Calculated properties

With rVV10, we obtain for ordered Cd0.25Zn0.75S0.5Se0.5 in #160 a directional harmonic mean hole mass ⟨1/mh*⟩⁻¹ of 0.242 m₀. With mBJ, we obtain for InAlO3 in #167 a CBM effective mass of 0.36 m₀. Calculations on Fe9PtPd2 in #123 with MACE-MPA-0 (machine-learned potential) yield an elastic stiffness constant C44 of 82.76 GPa and a ν (Hill average) of 0.370. Calculations on ordered Zn0.25Cd0.75O in #215 (ε_[001] = +0.75%, uniaxial) with PBE yield a calculated E_gap of 0.00 eV. When unstrained Zn0.25Cd0.75O (alloy, Fm-3m) is measured, the optical gap is 2.8 eV. With PBEsol, we obtain for Hf3NbAlSi3 in Pm a mean distance between the niobium site and the 7 closest atoms of 2.717 Å. With WC, we obtain for ordered Ga0.5Al0.5P0.5Sb0.5 in #25 ((010) in-plane biaxial strain of +1%) (remark: doubtful: the gap is so narrow that the bands may be crossed or inverted) a calculated Eg^dir of 0.230 eV. Calculations on Ru2Cu3Al5 in #123 with PBE yield a minimum optical phonon frequency ω_min at the Γ point (imaginary modes negative) of 78.83 cm^-1. With HSE06, we obtain for AlN in F-43m (-0.8% biaxial strain in the (001) plane) a calculated E_gap of 4.50 eV. In experiments on unstrained AlN (zinc blende, F-43m), the band gap is 5.34 eV (indirect). With PBE+D3(BJ), we obtain for B4N3As in Pmm2 a D_calc of 3.062 g/cm³, an average nearest-neighbor distance ⟨dNN⟩ of 1.530 Å, a unit-cell parameter a of 2.709 Å, a length of lattice vector b of 6.628 Å, a lattice parameter c of 4.839 Å and a mean distance between the arsenic site and the 3 closest atoms of 1.778 Å. With PW91, we obtain for WMoCuAl5 in #123 (biaxially strained by +1.6% in the (001) plane, cell otherwise fixed) (remark: doubtful) an electronic DOS in a window of about ±0.2 eV centered on the Fermi energy of 0.137 states/eV per atom. Calculations on AuGeN in #186 with MS2 yield an electronic DOS in a window of about ±0.2 eV centered on the Fermi energy of 0.194 states/eV per atom. Calculations on ordered InGa0.5Al0.5Se3 in #187 with PBE+D3(BJ) yield a formation energy per atom of -0.50 eV atom⁻¹.